DFT results

Formula; Space group; Case; Functional; Result; experiment
ferroelectric LiNbO3; -; [1-100] axis strained uniaxially by -3%; DFT (r2SCAN); volume 10 Å³/atom; unstrained LiNbO3 (R3c): volume = 10.61 Å³/atom (293 K, diffraction)
GePb2C2; R3m; -; rev-vdW-DF2; density of states within about 0.2 eV of the Fermi level 0.414 states/eV per atom; -